We ran HSE06 hybrid DFT on Ti3Sr2BaO9 [#164] and found that its calculated band gap is 3.25 eV.
We ran DFT-LDA on CuIn2 [#225] (-0.8% uniaxial deformation along [001]) and found that its density of states within about 0.2 eV of the Fermi level is 0.324 states/eV per atom, its mean Fermi velocity is 12.97 10⁵ m/s, its energy relative to the unstrained cell is 0.493 meV/atom and its uniaxial stress, positive in tension is -0.997 GPa.
We ran PET-MAD-S 1.6 (machine-learned potential) on HfRuC [P-62m] (remark: without LO-TO splitting) and found that its top optical phonon is 409 cm⁻¹.
When Sr2LiGe3 [#58] (-2% uniaxial deformation along [010]) is calculated with MACE-MPA-0 (machine-learned potential), the energy relative to the unstrained cell is 2.169 meV/atom and the uniaxial stress, positive in tension is -1.384 GPa.
We ran HSE06@PBE on a sheet of ordered GeS0.5Se0.5 (both in-plane lattice constants changed by +2.4%) and found that its ionization potential is 5.23 eV.
When ordered RuGe0.25Si0.75 [#146] is calculated with DFT (PBE), the volume is 13.6 Å³ per atom.
When Hf2PbCaO6 [#123] is calculated with DFT (PBE) (remark: doubtful), the mean electron mass is 0.71 electron masses.
We ran LAK on Cu4AlGa3O8 [P-3m1] and found that its calculated band gap is 1.61 eV.
When Si3Ge5 [Pmm2] is calculated with r2SCAN meta-GGA, the calculated smallest direct gap is 0.851 eV.
We ran DFT (PBE) on a sheet of NbSe2 and found that its lowest optical phonon at the zone centre (negative if imaginary) is 124.4 cm⁻¹.
When CsBrF [#139] ((001) in-plane biaxial strain of +0.75%) is calculated with DFT (PBEsol), the mean electron mass is 1.32 electron masses.
We ran mBJ on Ag3VO4 [P-1] (+3% biaxial strain in the (001) plane) (remark: doubtful) and found that its mean electron mass is 1.74 electron masses.
We ran DFT (PBE) on ordered Mg0.25Cd0.25Zn0.5S [#6] (keeping the MgCdZn2Se4 lattice) and found that its mean distance to the nearest neighbour is 2.510 Å and its mean distance from the S site to its 4 nearest neighbours is 2.561 Å.
We ran GFN1-xTB (tight binding) on 3R-MoS2 [#160] (remark: doubtful: it relaxed to a cell whose proportions differ from the given one's by over 8%) and found that its elastic constant C33 is 75.24 GPa, its elastic constant C44 is 8.97 GPa and its Poisson's ratio (Hill average) is 0.288. In the lab, it shows a C33 of 48.32 GPa (3-layer polytype, Raman interlayer breathing modes) and a C44 of 16.9 GPa (3-layer polytype, Raman interlayer shear modes).
We ran DFT (PBEsol) on Ba3HfSn2O9 [P4/mmm] and found that its mean electron mass is 0.25 electron masses.
When Al2Nb3Ti3C4 [#156] (-2% uniaxial deformation along [11-20]) is calculated with PET-MAD-S 1.6 (machine-learned potential), the volume is 12.8 Å³ per atom.
We ran SevenNet-l3i5 (machine-learned potential) on Mn2InB2 [Cmmm] and found that its energy of formation is -0.21 eV per atom.
When rock-salt LaSe [#225] is calculated with PW91, the density of states within about 0.2 eV of the Fermi level is 0.646 states/eV per atom and the mean Fermi velocity is 6.383 10⁵ m/s.
When PbSi3C2Ge2 [#156] is calculated with DFT (PBEsol), the energy of formation is 0.16 eV per atom.
We ran DFT (PBE) on ordered Ge0.5Si0.5O2 [#65] (remark: without LO-TO splitting) and found that its top optical phonon is 840 cm⁻¹.
When Zn2SeTe [P2] is calculated with SevenNet-l3i5 (machine-learned potential), the volume is 24.1 Å³ per atom.
We ran DFT (PBEsol) on AgNa3O2 [R-3m] and found that its energy of formation is -0.87 eV per atom.
When In4AgNi [#97] is calculated with SevenNet-0 (machine-learned potential), the energy of formation is -0.05 eV per atom.
We ran PET-OMAD-S (machine-learned potential) on ordered In0.5Ga0.5S [#31] and found that its lowest optical phonon at the zone centre (negative if imaginary) is 47.26 cm⁻¹.